Q: What does DFT-PBEsol give for AuSSbSe (R3m, rhombohedral) (pressurized to 4 GPa) (remark: doubtful)?
A: The computed minimum direct band gap is 1.259 eV.

Q: What does HSE06@PBE give for ordered Sn0.25Si0.25Ge0.5 (I-42d, tetragonal) ((001) biaxial strain, ε∥ = -3%, ε⊥ = 0)?
A: The computed minimum direct band gap is 1.057 eV.

Q: What does GFN1-xTB (tight binding) give for 2H-carborundum (P6_3mc, hexagonal) (B4-type starting model)?
A: The computed minimum direct band gap is 4.221 eV.
In the lab, SiC (cubic, F-43m) shows a smallest direct gap of 6.0 eV (300 K).

Q: What does BLYP give for Al2BaHfO6 (P4/mmm, tetragonal)?
A: The computed minimum direct band gap is 2.613 eV.

Task: estimate the DFT (LDA) result for In2Ga2P3As (Pmm2) (-1% uniaxial strain along [100]).
Answer: computed minimum direct band gap 0.456 eV

Q: What does GW (G₀W₀@PBE) give for ZnCd2Se2Te (P3m1)?
A: The computed minimum direct band gap is 1.026 eV.

Q: What does DFT-PBEsol give for CsInNb2O7 (P4/mmm, tetragonal) (remark: doubtful: the gap is so narrow that the bands may be crossed or inverted)?
A: The computed minimum direct band gap is 0.040 eV.

Q: What does DFT-HSE06 give for a two-dimensional crystal of Sb2Te3 (diantimony tritelluride)?
A: The computed minimum direct band gap is 1.235 eV.

Task: estimate the DFT-r2SCAN result for Li2TaPO6 (R-3).
Answer: computed minimum direct band gap 4.506 eV

Q: What does HSE06@PBE give for GeSi5 (P2/m, monoclinic) (pressurized to 3 GPa)?
A: The computed minimum direct band gap is 1.183 eV.

Q: What does DFT-HSE06 give for AlAs6Ga7P2 (R3, rhombohedral)?
A: The computed minimum direct band gap is 0.304 eV.

Q: What does GW (G₀W₀@LDA) give for t-hafnium(IV) oxide?
A: The computed minimum direct band gap is 6.635 eV.
Experiment gives HfO2 (phase not stated) a smallest direct gap of 5.9 eV.

Q: What does HSE06@PBE give for GeLi4OS3 (Cmc2_1, orthorhombic)?
A: The computed minimum direct band gap is 3.190 eV.

Task: estimate the GFN1-xTB (tight binding) result for ordered Si0.5Ge0.5 (Cm, monoclinic) (biaxially strained by +2.4% in the (001) plane).
Answer: computed minimum direct band gap 0.570 eV

Task: estimate the DFT-PBEsol result for O9Pb3SnTi2 (Cm, monoclinic).
Answer: computed minimum direct band gap 2.576 eV

Task: estimate the GW (G₀W₀@LDA) result for rock-salt LiCl (Fm-3m).
Answer: computed minimum direct band gap 9.224 eV
In experiments on LiCl (Fm-3m), the band gap is 9.4 eV.

Task: estimate the DFT-HSE06 result for HfSSe (P3m1, trigonal).
Answer: computed minimum direct band gap 1.804 eV

Q: What does DFT-r2SCAN give for CaHf2O6Sr (Fm-3m, cubic)?
A: The computed minimum direct band gap is 4.314 eV.

Q: What does PBE0@PBE give for Ge4S3Se5 (C2) (+1% biaxial strain in the (001) plane)?
A: The computed minimum direct band gap is 3.480 eV.

Q: What does GW (G₀W₀@PBE) give for beta-gallium monosulfide (P6_3/mmc, hexagonal) (biaxially strained by -0.75% in the (0001) plane)?
A: The computed minimum direct band gap is 2.972 eV.
In experiments on unstrained GaS (hexagonal layered, P63/mmc), the smallest direct gap is 3.1 eV.

Q: What does DFT-PBE give for Ga2O5Ti (C2/c, monoclinic) (uniaxial strain ε = -0.8% along [010])?
A: The computed minimum direct band gap is 2.543 eV.

Q: What does HSE06@PBE give for alpha-trisilicon tetranitride (biaxially strained by -0.5% in the (10-10) plane)?
A: The computed minimum direct band gap is 6.142 eV.
Experimentally, unstrained Si3N4 (P31c) has an optical gap of 5.6 eV (powder, diffuse reflectance edge).

Q: What does PBE0+D3(BJ)-ATM give for BaCa2O12SrTi4 (I4/mmm, tetragonal) (biaxially strained by +1% in the (001) plane)?
A: The computed minimum direct band gap is 4.032 eV.

Task: estimate the HSE06@PBE result for wurtzite AlAs (P63mc) (+3% shear strain between [0001] and [11-20]).
Answer: computed minimum direct band gap 2.460 eV
In experiments on unstrained AlAs (zincblende, F-43m), the smallest direct gap is 2.95 eV (300 K).

Task: estimate the SCAN result for Al2As3B (P3m1, trigonal) (fixed Ga2BAs3 cell).
Answer: computed minimum direct band gap 0.559 eV

Task: estimate the DFT-PBEsol result for ordered Mg0.5Hg0.5S (R3m, rhombohedral) (biaxially strained by -2.4% in the (0001) plane).
Answer: computed minimum direct band gap 0.697 eV

Q: What does GLLB-SC give for O6SiSnZn2 (R3, rhombohedral) (biaxially strained by +2.4% in the (0001) plane)?
A: The computed minimum direct band gap is 4.167 eV.

Q: What does GW (G₀W₀@PBE) give for rock-salt SrO (Fm-3m)?
A: The computed minimum direct band gap is 4.969 eV.
Measurements on SrO (Fm-3m) find a smallest direct gap of 5.79 eV (NaCl structure, 2 K, at X).

Task: estimate the HSE03 result for diamond cubic Si (Fd-3m).
Answer: computed minimum direct band gap 3.156 eV
Measurements on it find a smallest direct gap of 3.4 eV (diamond, approximate).

Q: What does HSE06@PBE give for ordered W0.5Mo0.5Se2 (P-6m2, hexagonal)?
A: The computed minimum direct band gap is 1.775 eV.
In experiments on W0.5Mo0.5Se2 (alloy, P63/mmc), the smallest direct gap is 1.56 eV (optical absorption at room temperature).

Task: estimate the GLLB-SC result for ordered ZnS0.5Se0.5 (R3m, rhombohedral) (uniaxial strain ε = +1.5% along [1-100]).
Answer: computed minimum direct band gap 2.376 eV

Task: estimate the r2SCAN+D3(BJ) result for ordered AlP0.5As0.5 (P3m1, trigonal) ((0001) biaxial strain, ε∥ = +3.6%, ε⊥ = 0).
Answer: computed minimum direct band gap 1.978 eV